DFT results

Q: What does WC give for a two-dimensional crystal of tin magnesium zinc oxide (Sn6MgZnO8)?
A: The calculated lowest direct band-gap energy E_dir is 2.757 eV.

Task: estimate the HSE06@PBE result for cubic perovskite HfCaO3 (Pm-3m, no. 221) (under an applied pressure of 8 GPa).
Answer: calculated lowest direct band-gap energy E_dir 5.916 eV

Q: What does HSE06@PBE give for HfCl4 (P2/c) (+2% uniaxial strain along [100])?
A: The calculated lowest direct band-gap energy E_dir is 5.466 eV.

Task: estimate the RPBE result for ZnKF3 fluoroperovskite.
Answer: calculated lowest direct band-gap energy E_dir 5.160 eV

Task: estimate the GW (G0W0@PBE) result for W3MoSe6Te2 (Pmm2).
Answer: calculated lowest direct band-gap energy E_dir 1.119 eV

Task: estimate the LDA result for AlBN2 (Cm, no. 8) (under an applied pressure of 12 GPa).
Answer: calculated lowest direct band-gap energy E_dir 2.409 eV

Task: estimate the GLLB-SC result for Sb2Se2Te (R-3m) (+1% biaxial strain in the (0001) plane).
Answer: calculated lowest direct band-gap energy E_dir 0.468 eV

Task: estimate the PBEsol result for HgPbSeTe (R3m, no. 160).
Answer: calculated lowest direct band-gap energy E_dir 0.324 eV

Task: estimate the mBJ result for lead zirconium titanium oxide (Pb2ZrTiO6) (R3m, no. 160).
Answer: calculated lowest direct band-gap energy E_dir 3.351 eV

Task: estimate the PBE0@PBE result for Ge3Si3N8 (P-6, no. 174).
Answer: calculated lowest direct band-gap energy E_dir 5.106 eV

Task: estimate the HSE06@PBE result for zinc-blende AlAs (F-43m) (-1% biaxial strain in the (001) plane).
Answer: calculated lowest direct band-gap energy E_dir 2.595 eV
As measured, unstrained AlAs (zincblende, F-43m) has a smallest direct gap of 3.1 eV (low temperature).

Task: estimate the GLLB-SC result for mercury zinc telluride (Hg2ZnTe3) (C2, no. 5) (+1% (001) biaxial strain).
Answer: calculated lowest direct band-gap energy E_dir 1.424 eV

Q: What does HSE06@PBE give for wurtzite GaAs (+6.75% shear deformation between [11-20] and [1-100])?
A: The calculated lowest direct band-gap energy E_dir is 0.928 eV.
Measurements on unstrained GaAs (zincblende, F-43m) find a band gap of 1.4 eV.

Q: What does HSEsol give for scandium gallium aluminum nitride (ScGaAl2N4) (Cm, no. 8) (under an applied pressure of 10 GPa)?
A: The calculated lowest direct band-gap energy E_dir is 4.743 eV.

Q: What does r2SCAN+D3(BJ) give for mercury fluoride (HgF) (I4/mmm, no. 139)?
A: The calculated lowest direct band-gap energy E_dir is 2.723 eV.

Task: estimate the PBEsol result for strontium tin titanium oxide (Sr3SnTiO7) (I4mm, no. 107).
Answer: calculated lowest direct band-gap energy E_dir 2.257 eV

Q: What does HSE06@PBE give for AlGa2PAs2 (I-4m2, no. 119)?
A: The calculated lowest direct band-gap energy E_dir is 1.840 eV.

Q: What does HSE06@PBE give for CuPt-ordered AlInP2 (-4.5% (0001) biaxial strain)?
A: The calculated lowest direct band-gap energy E_dir is 1.964 eV.
In experiments on Al0.5In0.5P (alloy, F-43m), the smallest direct gap is 2.69 eV (film, 5 K).

Q: What does PBEsol give for palladium zinc phosphide (PdZnP4) (Pc, no. 7) (uniaxial strain ε = -2% along [001])?
A: The calculated lowest direct band-gap energy E_dir is 0.788 eV.

Task: estimate the PBEsol result for ScGa3O6 (Cm).
Answer: calculated lowest direct band-gap energy E_dir 2.828 eV

Task: estimate the GW (G0W0@PBE) result for MgSnO3 (Pm-3m).
Answer: calculated lowest direct band-gap energy E_dir 3.482 eV

Task: estimate the HSE06@PBE result for calcium tin iodide (Ca3SnI8) (P3m1, no. 156) (-1% (0001) biaxial strain).
Answer: calculated lowest direct band-gap energy E_dir 2.883 eV

Task: estimate the HSE06@PBE result for 2H-SiGe (uniaxial strain ε = -1% along [1-100]).
Answer: calculated lowest direct band-gap energy E_dir 1.007 eV

Q: What does GLLB-SC give for a two-dimensional crystal of lead chloride (PbCl2)?
A: The calculated lowest direct band-gap energy E_dir is 5.976 eV.

Task: estimate the LDA result for gallium aluminum nitride (GaAlN2) (Cm, no. 8).
Answer: calculated lowest direct band-gap energy E_dir 3.127 eV

Q: What does HSE06@PBE give for a two-dimensional crystal of gallium sulfide (GaS) (at the lattice parameters of GaSe)?
A: The calculated lowest direct band-gap energy E_dir is 2.576 eV.

Task: estimate the r2SCAN result for SnSeS (P3m1, no. 156).
Answer: calculated lowest direct band-gap energy E_dir 1.372 eV

Q: What does PBE0@PBE give for MgZn2O3 (C2/m)?
A: The calculated lowest direct band-gap energy E_dir is 4.339 eV.
Experimentally, MgZn2O3 (alloy, P63mc) has a band gap of 3.99 eV (film, optical transmission).

Q: What does HSE06@PBE give for potassium lanthanum tin oxide (KLaSn2O6) (P4/mmm, no. 123) (ε_biax = +1.5% in the (110) plane, all other strains zero)?
A: The calculated lowest direct band-gap energy E_dir is 3.640 eV.

Q: What does PBE+D3(BJ) give for AlB3As4 (P-6m2)?
A: The calculated lowest direct band-gap energy E_dir is 0.453 eV.

Task: estimate the HSE06@PBE result for ZnMgSi2O6 (Pmc21, no. 26) (at the lattice parameters of MgZnGe2O6).
Answer: calculated lowest direct band-gap energy E_dir 4.634 eV

Task: estimate the GW (G0W0@PBE) result for Mg2STe (P3m1, no. 156).
Answer: calculated lowest direct band-gap energy E_dir 2.869 eV